DFT results

HSE06+D3 run on (SF3)(BF4) in P21/m finished: calculated electronic band gap = 7.55 eV
HSE06 run on Cs4VSe4 in I41/acd finished: calculated electronic band gap = 1.63 eV
HSE06 run on Ti2P4O13S in P1 finished: calculated electronic band gap = 3.42 eV
r²SCAN run on tetragonal La3YSi8 in P-4m2 finished: calculated electronic band gap = 0.00 eV
GW (G₀W₀@r2SCAN) run on rhombohedral B6Sb in R-3m, start: r²SCAN finished: calculated electronic band gap = 3.12 eV
HSE06 run on CuAlS2 in P41212 finished: calculated electronic band gap = 3.25 eV; vs lab value: CuAlS2 (I-42d): band gap 3.5 eV (optical absorption and thermoreflectance)
r2SCANh run on cubic PbSiO3 (lead metasilicate) in Pm-3m finished: calculated electronic band gap = 2.98 eV
HSE06 run on tetragonal Y2Ge2O7 (yttrium pyrogermanate) in P43212 finished: calculated electronic band gap = 5.87 eV
r²SCAN run on tetragonal Hf2Al5Si in P-4m2 finished: calculated electronic band gap = 0.00 eV
HSE06+D3 run on monoclinic (NF3)(CF4) in Pc finished: calculated electronic band gap = 9.46 eV
r²SCAN run on monoclinic Ba2LuAlO5 in P21/m finished: calculated electronic band gap = 3.73 eV
HSE06 run on orthorhombic LiScO2 (lithium scandate) in Pnma finished: calculated electronic band gap = 5.90 eV
r²SCAN run on Fe3Al2Si3 in P-1 finished: calculated electronic band gap = 0.41 eV; vs lab value: band gap 0.18 eV (polycrystal, Arrhenius plot of resistivity)
HSE06 run on tetragonal ordered Cd0.5Zn0.5Se in I-42d finished: calculated electronic band gap = 1.90 eV; vs lab value: Cd0.5Zn0.5Se (alloy, F-43m): band gap 2.1 eV (experimental value quoted from Adachi's 2009 compilation)
HSE06 run on BS in I4/m finished: calculated electronic band gap = 2.91 eV; vs lab value: BS (rhombohedral (r-BS), R-3m): optical gap 3.1 eV (powder, absorption onset at 400 nm, p-type, UV-vis absorption)
HSE06 run on trigonal Lu2ZnS4 in P-3m1 finished: calculated electronic band gap = 1.88 eV; vs lab value: Lu2ZnS4 (olivine type, Pnma): band gap 3.7 eV
HSEsol run on monoclinic Se5S in C2 finished: calculated electronic band gap = 1.95 eV
r²SCAN run on cubic Laves phase YCo2 in Fd-3m finished: calculated electronic band gap = 0.00 eV; vs lab value: band gap 0 eV (a metal, no gap)
HSE06 run on orthorhombic LaAsF in Cmce finished: calculated electronic band gap = 0.45 eV
HSE06 run on triclinic NaLaSn2(P2S6)2 in P1 finished: calculated electronic band gap = 2.92 eV
r2SCAN+rVV10 run on monoclinic CdAl2SiN4 in Pc finished: calculated electronic band gap = 2.88 eV
PBEsol run on monoclinic ordered Sn0.75Ge0.25 in Cc finished: calculated electronic band gap = 0.00 eV
HSE06 run on hexagonal CaBe2O3 in P-62m finished: calculated electronic band gap = 5.77 eV
DD-r2SCANH with spin-orbit coupling run on rhombohedral Li2BeNb4O8 in R-3m finished: calculated electronic band gap = 2.46 eV